Computed values

## Cu1 In1 Ni2 (P4/mmm), same cell size and shape as Pd2CuIn
DFT-LDA results
net magnetic moment: 0.00 μB/atom

## Cu2 O4 Si1 (I-42d), under biaxial strain of -0.8% in the (001) plane
MS-B86bl results
net magnetic moment: 0.29 μB/atom

## MnCr2S4 (P-1)
vdW-DF2 results
net magnetic moment: 0.00 μB/atom
experiment: MnCr2S4 (spinel, Fd-3m): saturation moment per atom 0.171 μB (1.5 K, extrapolated to zero field, magnetization)

## FePt (iron platinum) (Amm2)
GGA-PBEsol results
net magnetic moment: 1.59 μB/atom
experiment: FePt (P4/mmm): net moment 1.7 μB/atom